formula & symmetry & case & experiment & theory & result \\
\hline
zinc-blende CdS & F-43m & C substituting for S, 1 in 16 & - & DFT-r2SCAN & cell length a 5.845 Å; average nearest-neighbor distance at the 4-coordinate dopant site 2.271 Å; per-atom volume change ΔV/V0 -2.124 % \\
hexagonal Ti4AlC2S & P-6m2 & - & - & DFT-r2SCAN & cell length a 3.129 Å; c-axis length 12.45 Å \\
hexagonal V5CAs3 & P6_3/mcm & molybdenum on the vanadium site (8-fold site), substituted fraction x = 1/20 & - & DFT-r2SCAN & cell length a 7.116 Å; c-axis length 5.250 Å; average nearest-neighbor distance at the 8-coordinate dopant site 2.600 Å; per-atom volume change ΔV/V0 0.735 % \\
beta1-Cu3Al & Fm-3m & magnesium on the copper site (next to 4 Al and 4 Cu), substituted fraction x = 1/24 & - & DFT-r2SCAN & cell length a 5.818 Å; average nearest-neighbor distance at the 8-coordinate dopant site 2.615 Å; per-atom volume change ΔV/V0 1.886 % \\
ilmenite-type zinc metasilicate & R-3 & boron on the zinc site, substituted fraction x = 1/8 & - & DFT-r2SCAN & cell length a 4.737 Å; c-axis length 14.20 Å; average nearest-neighbor distance at the 3-coordinate dopant site 1.409 Å; per-atom volume change ΔV/V0 2.239 % \\
triclinic InPS3Se & P1 & thallium on the indium site, 16.7% Tl-doped & - & DFT-HSE06 & cell length a 5.825 Å; cell parameter along the b axis 5.938 Å; c-axis length 6.149 Å; average nearest-neighbor distance at the 4-coordinate dopant site 2.592 Å; per-atom volume change ΔV/V0 0.444 % \\
monoclinic ordered In0.5GaAl0.5S3 & C2/c & - & - & DFT-r2SCAN & cell length a 11.96 Å; cell parameter along the b axis 10.95 Å; c-axis length 6.369 Å \\
Au5Sn & R3 & - & a = 5.092, c = 14.333 Å (trigonal, literature experimental structure) & DFT-r2SCAN & cell length a 10.31 Å; c-axis length 14.38 Å \\